Simulation summary

formula, space group, case, functional, remark, formation enthalpy [eV atom⁻¹], experiment
Mg5Al intermetallic, #10, -, PBEsol, -, 0.0, -
gallium aluminum nitride GaAl2N3, #8, "Cm-ordered, unlike-pair fraction 50%", PBE, doubtful: it includes the strain energy of another functional's geometry, -1.0, -
yttrium scandium nitride Y2Sc3N5, #166, -, PET-OMAD-S (machine-learned potential), -, -2.0, -
KZn2 intermetallic, #227, -, PBE+D3(BJ), -, 0.2, -
Fe3Co2Pt7 intermetallic, #115, -, r2SCAN, doubtful: it includes the strain energy of another functional's geometry, -0.3, -
zinc metastannate, #8, -, PBEsol, doubtful: it includes the strain energy of another functional's geometry, -1.4, -
Ru7Rh2Pt5 intermetallic, #156, -, PBEsol, -, 0.0, -
strontium iron hydride Sr2FeH6, #225, -, PBE, -, -0.5, -
strontium lead hafnium oxide SrPbHf2O6, #38, -, PBEsol, -, -3.1, -
SbTaS4, #187, -, LDA, -, -0.7, -
PbGeSSe, #160, -, PBE, -, -0.4, -
gallium antimonide, #123, -, MACE-MPA-0 (machine-learned potential), -, 0.1, GaSb (F-43m): formation enthalpy = -41.9 kJ/mol